At the PET-OMAD-S (machine-learned potential) level, diamond-cubic Ge shows an atomic volume of 22.8 Å^3/atom. In experiments on Ge (Fd-3m), the volume is 22.63 Å³/atom (diffraction).

At the TPSS level, rock-salt CdO shows an atomic volume of 13.3 Å^3/atom. Measurements on it find a volume of 12.94 Å³/atom (diffraction).

According to LDA, cubic NbO in Pm-3m has an atomic volume of 11.9 Å^3/atom. In the lab, it shows a volume of 12.44 Å³/atom (diffraction).

According to LDA, cubic Sc2ZnCd in Fm-3m has an atomic volume of 18.8 Å^3/atom.

According to PET-OMAD-S (machine-learned potential), Mg8Sn3Si in Pm-3m has an atomic volume of 24.4 Å^3/atom.

At the PET-OMat-S (machine-learned potential) level, antifluorite K2S (pressure: 2 GPa) shows an atomic volume of 31.7 Å^3/atom. In the lab, K2S (Fm-3m) at ambient pressure shows a volume of 33.65 Å³/atom (diffraction).

According to PBEsol, tetragonal TiMoN in I-4m2 has an atomic volume of 11.7 Å^3/atom.

At the LDA level, tetragonal ScAu2 in I4/mmm shows an atomic volume of 17.3 Å^3/atom.

At the PET-OMAD-S (machine-learned potential) level, cubic Li2MgTl in Fm-3m shows an atomic volume of 18.5 Å^3/atom. Measurements on Li2MgTl (Fm-3m) find a volume of 19.68 Å³/atom (diffraction).

According to PET-OMAD-S (machine-learned potential), hexagonal Sc2Al in P63/mmc has an atomic volume of 20.6 Å^3/atom.

At the WC level, trigonal GaAlBAs3 in P3m1 shows an atomic volume of 19.8 Å^3/atom.

At the PBEsol level, Sr3Ca in Pm-3m shows an atomic volume of 48.9 Å^3/atom.

At the PBEsol level, rock-salt CaO shows an atomic volume of 13.5 Å^3/atom. Experiment gives it a volume of 13.92 Å³/atom (298 K, diffraction).

At the PET-OMAD-S (machine-learned potential) level, delafossite CuAlO2 in R-3m (ε_[11-20] = +0.75%, uniaxial) shows an atomic volume of 10.0 Å^3/atom. In experiments on unstrained CuAlO2 (R-3m), the volume is 10.04 Å³/atom (diffraction).

At the PET-MAD-S 1.6 (machine-learned potential) level, CaCu5-type LaCu5 shows an atomic volume of 15.2 Å^3/atom.

According to PET-OMAD-S (machine-learned potential), trigonal Mg3Sb2 in P-3m1 has an atomic volume of 25.7 Å^3/atom. In experiments on it, the volume is 26.18 Å³/atom (diffraction).

According to MACE-MPA-0 (machine-learned potential), cubic Li3Sb has an atomic volume of 17.6 Å^3/atom. When it is measured, the volume is 17.75 Å³/atom (diffraction).

According to rigid-ion Morse (force field), cubic Li2O in Fm-3m (ε_biax = -2% in the (001) plane) has an atomic volume of 8.1 Å^3/atom. When unstrained Li2O (Fm-3m) is measured, the volume is 8.26 Å³/atom (diffraction).

At the PET-MAD-S 1.6 (machine-learned potential) level, sphalerite-type CdSe shows an atomic volume of 28.9 Å^3/atom. Measurements on CdSe (P63mc) find a volume of 28.05 Å³/atom (diffraction).

At the GFN1-xTB (tight binding) level, zinc-blende BeTe shows an atomic volume of 21.4 Å^3/atom.

According to PET-OMat-S (machine-learned potential), CaF2-type PtGa2 (pressure: 2 GPa) has an atomic volume of 17.8 Å^3/atom. When PtGa2 (Fm-3m) at ambient pressure is measured, the volume is 17.21 Å³/atom (diffraction).

According to PBEsol+D3, rock-salt RbF in Fm-3m has an atomic volume of 21.5 Å^3/atom. When RbF (Fm-3m) is measured, the volume is 22.43 Å³/atom (diffraction).

According to PBEsol, tetragonal PbTiO3 in P4mm (pressure: 10 GPa) has an atomic volume of 11.6 Å^3/atom. Experiment gives PbTiO3 (P4mm) at ambient pressure a volume of 12.67 Å³/atom (158 K, diffraction).

According to PBE, bcc Mo has an atomic volume of 15.8 Å^3/atom. Measurements on Mo (Im-3m) find a volume of 15.58 Å³/atom (diffraction).